First-principles data

Compound, Space group, Case, Method, Result, lab value
ordered HgS0.5Se0.25Te0.25, "P3m1, No. 156", "ordering with P3m1 symmetry, 10% of pairs unlike", DFT (r2SCAN), V/N 29.3 A^3/atom, -
cadmium gallium sulfide (CdGa2S4), "Fd-3m, No. 227", -, DFT (r2SCAN), CBM effective mass 0.29 m₀, "CdGa2S4 (I-4): electron mass = 0.19 m_e (single crystal, in the basal plane, 10 K, analysis of measured exciton spectra)"
InGa2P2Sb, "Imm2, No. 44", -, PET-OMat-S (machine-learned potential), formation energy per atom -0.22 eV atom⁻¹, -
CdZnSn2O6, R3, R3 order with 100% unlike pairs, MACE-MPA-0 (machine-learned potential), "E − E(R3 order, 46% unlike pairs) 13.80 meV/atom", -
LiAg3O2, Ibam, -1% biaxial strain in the (001) plane, DFT-PBE, lattice parameter a 6.004 Å; lattice constant b 9.905 Å; c-axis length 5.774 Å; ρ_calc 7.013 g/cm3; mean nearest-neighbour distance 2.091 Å; min. O–1NN distance 2.041 Å, "LiAg3O2 (Ibam): a = 5.974, b = 9.945, c = 5.694 Å (diffraction, on the paper's own axes); unstrained LiAg3O2 (Ibam): density = 7.04 g/cm³"
CdHgZn2S4, P3m1, -, DFT-PBEsol, lattice parameter a 3.939 Å; c-axis length 13.09 Å; ρ_calc 5.401 g/cm3; mean nearest-neighbour distance 2.374 Å; min. Cd–1NN distance 2.484 Å; maximum first-shell bond length around cadmium 2.507 Å, -
10H-zinc(II) sulfide, -, uniaxial [0001] strain of -1.2%, SevenNet-0 (machine-learned potential), energy difference ΔE with respect to the unstrained lattice 0.951 meV/atom; tension-positive uniaxial stress -1.242 GPa, -
PbSnSeTe, "P4/mmm, No. 123", uniaxial [110] strain of -1%, DFT-PBEsol, V/N 29.8 A^3/atom, -